crystal	symmetry	measured	theory	volume [Å3/atom]
rock salt terbium mononitride	-	volume 15.01 Å³/atom (diffraction)	DFT (r2SCAN)	15
Mo5GeB2	I4/mcm	-	DFT (r2SCAN)	13